DFT results

At the LDA level, ordered Ga0.5Al0.5P (P-4m2, No. 115) (-0.75% uniaxial strain along [100]) shows an average volume per atom of 20.0 Å³ per atom.
According to PBEsol, CsH2PO4 (P21) (-2.4% biaxial strain in the (001) plane) (remark: without LO-TO splitting) has a highest optical phonon frequency at Γ of 2142 cm-1. Experimentally, unstrained CsH2PO4 (P21) has a highest zone-centre phonon of 2680 cm⁻¹ (80 K, Raman).